HSE06 gives Zn4Be6Ge3Si7N20 (Pm) (carriers: holes) (remark: or more) a largest principal hole effective mass (HSE06) of 50 m_e.

HSE06 predicts that ordered In₁.₅Al₀.₅O₃ (Ia3̄, #206) has a calculated minimum direct band gap of 3.28 eV, a calculated band gap in the presence of spin-orbit coupling of 3.14 eV, a density ρ of 6.54 g/cm³ and an energy above the lowest-energy combination of other phases of 71 meV atom⁻¹.

r²SCAN+rVV10 predicts that HgNiF₆ (R3̄, #148) has a density ρ of 6.38 g/cm³, an energy above the lowest-energy combination of other phases of -81 meV atom⁻¹ and an atomization energy per atom of 3.10 eV per atom.

r²SCAN+U predicts that NiTi₇V₇O₂₄(PO₄) (P1, #1) has an atomic volume of 11.3 Å³ per atom.

PBEsol gives HgIn14Se14 (R3) a modulus of elasticity in shear of 9 GPa and an E of 23 GPa.

r²SCAN predicts that EuBO₃ (R3̄c, #167) has a density ρ of 5.53 g/cm³, an energy above the lowest-energy combination of other phases of 62 meV atom⁻¹ and an atomization energy per atom of 6.34 eV per atom.

r²SCAN predicts that Sc₅Ru₃ (P4/mmm, #123) has a total magnetic moment per atom of 0.00 μB/atom.

PBEsol gives the (103) surface of NiPbBi₂ (Pnma, #62) (nonmagnetic calculation) an E_vac − E_F of 3.85 eV.

PBEsol predicts that Ti₁₃Rh₄Pt₁₅N₆ (Pm3̄m, #221) has a calculated band-gap energy of 0.00 eV.

r²SCAN predicts that the (114) surface of Mg₃In₄Ga (I4/mmm, #139) has an E_vac − E_F of 3.87 eV.

r²SCAN+rVV10 gives Na₂Pb₂TeSe₂ (R3m, #160) a formation energy per atom of -0.82 eV per atom.

r²SCAN gives the (0001) surface of Zr₈O₃N₆ (R3̄m, #166) an E_vac − E_F of 4.42 eV.

r²SCAN predicts that the (001) surface of Be₈Hf₉N₁₈ (Cm, #8) has an E_surf of 1.54 J m-2.

r²SCAN predicts that Na₅TlC₁₂(BH₄)₂ (P3̄m1, #164) has a modulus of elasticity in shear of 45 GPa and an E of 111 GPa.

r²SCAN gives orthorhombic BaF₂ an atomic volume of 17.9 Å³ per atom. In the lab, BaF2 (Fm-3m) shows a volume of 19.86 Å³/atom (diffraction).

PBEsol predicts that the (111) surface of VMo (Pm3̄m, #221) has an E_vac − E_F of 4.13 eV.